Computed values

Compound; Space group; System; Theory; Remark; Result; observed
rhombohedral cadmium indium aluminum oxide CdInAlO4; No. 160; -; SevenNet-l3i5 (machine-learned potential); -; "elastic stiffness c44 26.83 GPa; Poisson's ratio ν_H in the Hill approximation 0.380; isotropic aggregate V_P 5.853 km/s; transverse acoustic velocity v_T in polycrystalline form 2.577 km/s; elastic Debye temperature θ_D 371.0 K"; -
triclinic Zn4S2SeTe; No. 1; P1 ordering, 54% unlike pairs; PBEsol; doubtful: it includes the strain energy of another functional's geometry; relative energy E_rel (reference: Cm ordering) 0.417 meV per atom; -
tetragonal NbMoNi4Al2 intermetallic; No. 123; -; AM05; -; atomic volume 12.7 A^3/atom; -
orthorhombic palladium niobium selenide Pd3Nb2Se8; No. 55; +2% biaxial strain in (001), no Poisson relaxation; HSE06@PBE; -; theoretical E_g 1.17 eV; -
In3Al4P3As4; R3m; +1.6% uniaxial strain along [0001]; PBEsol; -; mean transverse strain ε_trans -0.352 %; -
BiS2; C2/m; +1.6% uniaxial strain along [100], other dimensions held; SCAN; -; CBM effective mass 0.38 m₀; -
rhombohedral zinc indium aluminum oxide Zn3InAlO6; No. 160; -; PBEsol; -; "lattice constant a 3.253 Å; lattice constant c 41.37 Å; ρ 5.700 g/cm³; average distance from each atom to its closest neighbor 1.953 Å; shortest O nearest-neighbour distance 1.878 Å; distance from O to its farthest first-shell neighbor 2.181 Å"; -
cubic ZrNi4Pd intermetallic; No. 216; -; SevenNet-l3i5 (machine-learned potential); -; formation energy per atom -0.41 eV per atom; -
Mo2SeTe3; -; freestanding sheet; MS2; doubtful; IP 5.25 eV; -
cubic titanium aluminum nitride TiAl3N4; No. 215; under an applied pressure of 4 GPa; PBEsol; -; density of states within about 0.2 eV of the Fermi energy 0.461 states/eV per atom; -
ZnCd2F2Br4; Pmmm; -; r2SCAN; -; atomic volume 28.8 A^3/atom; -
Zn2HfSnO6; R3; at 4 GPa; HSE06@PBE; -; theoretical direct band gap 4.721 eV; -
orthorhombic GeZrO3; No. 38; -; PBE; -; "ρ 4.837 g/cm³; average distance from each atom to its closest neighbor 1.958 Å; lattice constant a 4.040 Å; b 5.839 Å; lattice constant c 6.166 Å; ⟨d_NN⟩ (Zr site, 4-fold coordination) 2.040 Å"; -
La2Co3; Cmce; -; MACE-MPA-0 (machine-learned potential); -; atomic volume 19.2 A^3/atom; volume 19.59 Å³/atom (diffraction)
hexagonal YGa2 intermetallic; No. 191; -3% strain applied along the [0001] axis; LDA; doubtful; strain energy per atom 2.268 meV per atom; -
NiSe; F-43m; -; SevenNet-0 (machine-learned potential); doubtful: it includes the strain energy of another functional's geometry; energy relative to the P4/nmm phase -63.41 meV per atom; -
R-Nb2O5; C2/m; +2% biaxial strain in the (001) plane; PBE; doubtful: the pseudopotential, basis or grid may have caused an error; "lattice constant a 13.16 Å; b 3.911 Å; lattice constant c 3.989 Å; ρ 4.299 g/cm³; average distance from each atom to its closest neighbor 1.867 Å; shortest Nb nearest-neighbour distance 1.767 Å"; unstrained Nb2O5 (phase not stated): density 4.47 g/cm³ (theoretical (fully dense))
monoclinic MgSiO3; No. 8; -; HSE06@PBE; -; theoretical E_g 3.44 eV; MgSiO3 (enstatite, Pbca): band gap 8.8 eV (300 K, normal-incidence specular reflectance)
tetragonal sodium nickel oxide Na2NiO2; No. 139; -; PBE; doubtful; energy relative to the Cmc21 phase 60.11 meV per atom; -
VFe3N; Pm-3m; -; SevenNet-l3i5 (machine-learned potential); -; minimum optical phonon frequency ω_min at the Γ point (imaginary modes negative) -123.7 1/cm; -
trigonal titanium tantalum aluminum carbide TiTa5Al2C4; No. 156; -1.6% strain applied along the [11-20] axis; PBE; -; density of states within about 0.4 eV of the Fermi energy 0.275 states/eV per atom; -
half-Heusler TiCoAs; No. 216; under an applied pressure of 10 GPa; PBEsol; -; "lattice constant a 5.447 Å; ρ 7.468 g/cm³; average distance from each atom to its closest neighbor 2.359 Å; shortest Co nearest-neighbour distance 2.359 Å; distance from Co to its farthest first-shell neighbor 2.359 Å; volume change -4.823 %"; -
monoclinic CsBi intermetallic; No. 14; -; PBE; -; hole effective mass m_h* harmonically averaged over directions 0.525 m₀; -
monoclinic Ti2GeSi3; No. 13; biaxially strained by +2% in the (001) plane; r2SCAN; -; "density of states within about 0.4 eV of the Fermi energy 0.342 states/eV per atom; strain energy per atom 10.01 meV per atom; ⟨σ_∥⟩ (tension positive) 5.375 GPa"; -
Ga2TeSe; P63mc; -; r2SCAN+rVV10; -; incompressibility 29 GPa; -
rhombohedral In; No. 166; -; r2SCAN+SOC; doubtful; density of states within about 0.4 eV of the Fermi energy 0.420 states/eV per atom; -
monoclinic Co2GeSi; No. 4; biaxially strained by +3% in the (001) plane; r2SCAN; -; theoretical E_g 0.00 eV; -
monoclinic K2SnGeCl6; No. 6; -; LDA; doubtful; hole effective mass m_h* harmonically averaged over directions 0.793 m₀; -
monoclinic gallium aluminum phosphide Ga4AlP5; No. 8; -; PBE; -; atomic volume 20.9 A^3/atom; -
Mg2Y; P63/mmc; -; LDA; -; formation energy per atom 0.03 eV per atom; -
rhombohedral Cd2SeTe; No. 160; biaxially strained by -1% in the (0001) plane; Stillinger-Weber (force field); -; "strain energy per atom 1.828 meV per atom; ⟨σ_∥⟩ (tension positive) -0.979 GPa"; -
cubic GaSn3 intermetallic; No. 225; at the lattice parameters of GaPb3; revPBE; doubtful; "density of states within about 0.2 eV of the Fermi energy 0.710 states/eV per atom; Fermi velocity averaged over the Fermi surface 8.704 10⁵ m/s"; -